DFT results

PET-OMat-S (machine-learned potential) run on Al2AsBi [P3m1] finished: volume = 28.3 Å³ per atom
PBE+D3(BJ) run on rhombohedral LaYGeI2 [R3m], biaxially strained by +3% in the (0001) plane, cell otherwise fixed finished: nearest-neighbor distance averaged over all atoms = 3.097 Å, minimum distance from La to its nearest neighbors = 3.049 Å, first-shell La bond distance (max.) = 3.297 Å
DFT (LDA) run on tetragonal ordered Cs0.5K0.5F [P4/mmm] finished: calculated energy gap = 4.99 eV
DFT (PBEsol) run on monoclinic In4Al2P3As3 [Cm] finished: bulk modulus B_0 = 67 GPa
DFT (PBEsol) run on TaNbRu2 [P4/mmm], +2.25% biaxial strain in the (001) plane finished: strain perpendicular to the (001) plane = -2.545 %
DFT (PBE) run on TiSiO4 [P-6m2], +1% uniaxial strain along [11-20] finished: mean high-frequency relative permittivity = 2.596, long-wavelength index of refraction (isotropic average) = 1.611
DFT (PBEsol) run on rhombohedral In3V2As3 [R32] finished: E_f = 0.18 eV atom⁻¹
EAM (force field) run on beta-NiAl, biaxially strained by +1.6% in the (111) plane, cell otherwise fixed finished: ΔE vs. the undeformed cell = 6.861 meV atom⁻¹, half-trace of the in-plane stress tensor (compression negative) = 5.823 GPa
PBE+D3 run on tetragonal GaAl2PAs2 [I-4m2], at 2 gigapascals finished: volume = 21.8 Å³ per atom
MACE-MPA-0 (machine-learned potential) run on hexagonal AlV [P-6m2] finished: E_f = -0.13 eV atom⁻¹
DFT (PBEsol) run on monoclinic Cd2Zn6S7Se [Cm], biaxially strained by +1.5% in the (010) plane, cell otherwise fixed finished: direction-averaged hole mass m_h (harmonic mean) = 0.406 m₀, ΔE vs. the undeformed cell = 4.261 meV atom⁻¹, half-trace of the in-plane stress tensor (compression negative) = 2.351 GPa
rev-vdW-DF2 run on 1T-TaSe2, (0001) in-plane biaxial strain of -2% (remark: without LO-TO splitting) finished: highest-frequency Γ mode without LO–TO splitting = 270 cm^-1
DFT (PBEsol) run on rhombohedral Ni3TeO6 [R3], (0001) in-plane biaxial strain of +1% finished: magnetic moment per atom = 0.20 μB/atom
DFT (PBEsol) run on ZrSnSe2Te2 [P-6m2], at 3 GPa finished: electronic density of states near the Fermi level (within about 0.2 eV) = 0.444 states/eV per atom
DFT (PBE) run on orthorhombic SnGe2SiO8 [Cmm2], (001) in-plane biaxial strain of +1% finished: calculated energy gap = 1.31 eV
HSEsol run on orthorhombic SnHfS3 [Pnma], under uniaxial strain of -3% in the [010] direction, other dimensions fixed finished: calculated minimum direct band gap = 1.313 eV
DFT (PBE) run on tetragonal YFe4Al8 [I4/mmm] finished: volume = 14.6 Å³ per atom
DFT (PBEsol) run on SnSSe, two-dimensional (2D) nanosheet finished: length of lattice vector a = 3.727 Å, b lattice parameter = 6.442 Å, nearest-neighbor distance averaged over all atoms = 2.614 Å, thickness t measured between outermost atomic centres = 3.221 Å
DFT (r2SCAN) run on orthorhombic CsFeAlF6 [Imma] finished: magnetic moment per atom = 0.00 μB/atom
PET-MAD-S 1.6 (machine-learned potential) run on tetragonal KAsTe2 [P4/mbm] (remark: without LO-TO splitting) finished: highest-frequency Γ mode without LO–TO splitting = 177 cm^-1
DFT (PBE) run on cubic CoTi2 [Fm-3m] finished: volume = 16.2 Å³ per atom; vs experiment: CoTi2 (Fd-3m): volume = 12.70 Å³/atom (diffraction)
LAK run on rhombohedral Zr2CN [R-3m] finished: electronic density of states near the Fermi level (within about 0.4 eV) = 0.239 states/eV per atom
DFT (r2SCAN) run on hexagonal GdHgTl [P6_3/mmc] (remark: doubtful: it includes the strain energy of another functional's geometry) finished: E_f = -0.37 eV atom⁻¹
DFT (r2SCAN) run on rhombohedral BiAlO3 [R3m], (0001) in-plane biaxial strain of +2.4% (remark: doubtful) finished: minimum distance from Bi to its nearest neighbors = 2.241 Å, first-shell Bi bond distance (max.) = 2.241 Å